Computed values

formula  symmetry  functional  remark  theoretical band gap [eV]  measured
K$_{2}$As$_{2}$Se$_{3}$S  P1  hybrid DFT (HSE06)  -  2.1  -
La$_{2}$NiGa$_{3}$  Cm  DFT (r2SCAN)  -  0.0  -
CeBr3  P63/m  hybrid DFT (HSE06)  -  4.3  CeBr3 (P63/m): optical gap = 3.6 eV (film, lowest absorption peak)
Cs$_{3}$Nd$_{2}$BiSe$_{6}$  C2/m  hybrid DFT (HSE06)  4f levels left out  2.9  -
AgBS$_{2}$  I$\bar{4}$2d  hybrid DFT (HSE06)  -  3.0  -
C$_{11}$H$_{12}$O$_{4}$  Cc  hybrid DFT (HSE06)  -  4.6  -
CePdCl$_{6}$  P$\bar{1}$  hybrid DFT (HSE06)  -  1.9  -
Tl$_{3}$IBr$_{2}$  Immm  hybrid DFT (HSE06)  -  2.6  -
MnU<sub>2</sub>C<sub>3</sub>  No. 71  DFT (r2SCAN)  -  0.0  -
Ca3Pd2Zn2P4  P-3m1  hybrid DFT (HSE06)  -  0.0  -
Ag2SeO3  P21/c  hybrid DFT (HSE06)  -  3.4  band gap = 3.72 eV (powder, diffuse reflectance)
Li2SrGeO4  P3121  hybrid DFT (HSE06)  -  5.8  -
K$_{3}$PdHS$_{2}$O$_{6}$Cl$_{2}$  Cmc2$_{1}$  hybrid DFT (HSE06)  -  3.7  -
Ba$_{2}$InBiO  P2$_{1}$/m  hybrid DFT (HSE06)  -  0.4  -
Sr$_{2}$MnGaSe$_{5}$  Cmc2$_{1}$  hybrid DFT (HSE06)  -  0.0  -
C$_{7}$H$_{7}$CuNO$_{6}$  C2/c  hybrid DFT (HSE06)  -  4.2  -
Cs$_{2}$LiNbSe$_{4}$  Fddd  r2SCAN+rVV10  -  2.1  -
sodium tetrachloroferrate (NaFeCl$_{4}$)  P2$_{1}$2$_{1}$2$_{1}$  hybrid DFT (HSE06)  -  3.6  -
Tl4SrMn3F12  Im-3m  r2SCAN+U  -  2.6  -
CoPd6Ag  P4/mmm  hybrid DFT (HSE06)  -  0.0  -
LiInNpBr$_{6}$  P$\bar{3}$1c  hybrid DFT (HSE06)  -  1.4  -
SrCuZnSi2  I-4m2  DFT (r2SCAN)  -  0.0  -
Hf$_{3}$Rh$_{2}$CuAl$_{3}$  P$\bar{6}$2m  DFT (r2SCAN)  -  0.0  -
C$_{12}$H$_{12}$Br$_{2}$CdN$_{2}$  C2/c  hybrid DFT (HSE06)  -  3.7  -
calcium borohydride (Ca(BH$_{4}$)$_{2}$)  P4$_{2}$/m  hybrid DFT (HSE06)  -  6.6  -
Hg$_{3}$CdS$_{4}$  Pmn2$_{1}$  GW (G₀W₀@HSE06)  -  1.1  -
Pd$_{4}$AuGa  Cmmm  DFT (r2SCAN)  -  0.0  -
Ni$_{6}$PtGa  P$\bar{6}$m2  DFT (r2SCAN)  -  0.0  -
Rb$_{2}$PbCl$_{2}$F$_{4}$  I4/mmm  hybrid DFT (HSE06)  -  4.4  -
Tl3Np2PuSe6  C2/m  hybrid DFT (HSE06)  -  1.8  -
PuHCl  R$\bar{3}$m  hybrid DFT (HSE06)  -  1.1  -
PaZrI$_{4}$  Cm  hybrid DFT (HSE06)  -  0.9  -